rev-vdW-DF2 run on Ge3SSe3Te2 (Cm) finished: formation energy = -0.08 eV/atom
MS-B86bl run on Sn3Ge2Si7 (Cm) (remark: doubtful: it includes the strain energy of another functional's geometry) finished: formation energy = 0.13 eV/atom
PBEsol0 run on zinc-blende Si0.5Ge0.5 finished: calculated band gap = 1.66 eV; vs experimental value: Si0.5Ge0.5 (alloy, amorphous): optical gap 1.45 eV (film, hydrogenated a-Si,Ge:H, about 50 at.% Ge, glow discharge, Tauc plot)
PBEsol run on InF3 (R-3c) finished: mean electron effective mass = 0.49 m_e
PBEsol run on HfSi3C4 (Amm2) finished: volume = 11.7 Å³/atom
PET-OMat-S (machine-learned potential) run on Sc5Al3 (I4/mcm) (remark: without LO-TO splitting) finished: highest zone-center phonon frequency = 373 cm-1
PBEsol run on KBa2BiO5 (Immm) finished: calculated band gap = 1.57 eV
MACE-MPA-0 (machine-learned potential) run on Mg3Ru2In2 (R-3m) finished: shear modulus (Hill average) = 41.20 GPa, Young's modulus (Hill average) = 105.3 GPa, elastic constant C11 = 158.7 GPa, elastic constant C12 = 84.01 GPa, elastic constant C13 = 18.30 GPa, elastic constant C33 = 160.0 GPa
PBEsol run on Cu6Si2O7 (P2/c) finished: calculated smallest direct gap = 0.392 eV
HLE17 run on AlAgF6 (R-3), -2% axial strain in the [0001] direction (remark: doubtful: the average over energy may be far from the value at the Fermi level itself, and can even change the other way) finished: density of states within about 0.2 eV of the Fermi level = 1.345 states/eV per atom
rVV10 run on C4H6O4 (P2_1/c) finished: calculated band gap = 3.26 eV
optB88-vdW run on Ba2Ir3O8 (C2/m) finished: calculated band gap = 0.00 eV
r2SCAN run on Cs2SnPbSe6 (P1), +2% biaxial strain parallel to (001), zero out-of-plane strain (remark: doubtful) finished: mean electron effective mass = 0.67 m_e
LDA run on MnCo2Ni9 (P4/mmm) (remark: doubtful: it includes the strain energy of another functional's geometry) finished: formation energy = 0.01 eV/atom
N12 run on Cd3Pb3S2Se4 (P3m1) finished: formation energy = -0.39 eV/atom
HSE06 run on HgZnSSe (P6_3mc) finished: calculated smallest direct gap = 1.254 eV, median energy of the optical transitions = 6.136 eV
B3LYP run on Cu3TaS3Te (R3m) finished: calculated smallest direct gap = 3.530 eV
HSE06 run on ZnS (P3m1), -2.4% biaxial strain parallel to (11-20), zero out-of-plane strain finished: calculated smallest direct gap = 3.591 eV, hole mass (harmonic mean over directions) = 0.437 m_e; vs experimental value: unstrained ZnS (F-43m): band gap 3.7 eV (295 K, optical transmission); unstrained ZnS (phase not stated): hole mass 0.59 m_e
PBEsol run on KRhSe2 (R-3m), -2% axial strain in the [0001] direction finished: mean electron effective mass = 0.28 m_e
r2SCAN run on CaTiCl6 (R-3) finished: volume = 25.3 Å³/atom
PBEsol run on Hg4ZnSeTe4 (I-4m2) finished: lowest optical phonon at the zone centre (negative if imaginary) = 17.86 cm⁻¹
SevenNet-0+D3(BJ) (machine-learned potential) run on CIN (R3m) finished: elastic constant C44 = 1.91 GPa, Poisson's ratio (Hill average) = 0.307
r2SCAN+D3(BJ) run on SbAsSe4 (P-1) (remark: doubtful) finished: hole mass (harmonic mean over directions) = 1.054 m_e
BLYP run on Ga2InPAs2 (P3m1) (remark: doubtful: the gap is so narrow that the bands may be crossed or inverted) finished: calculated smallest direct gap = 0.092 eV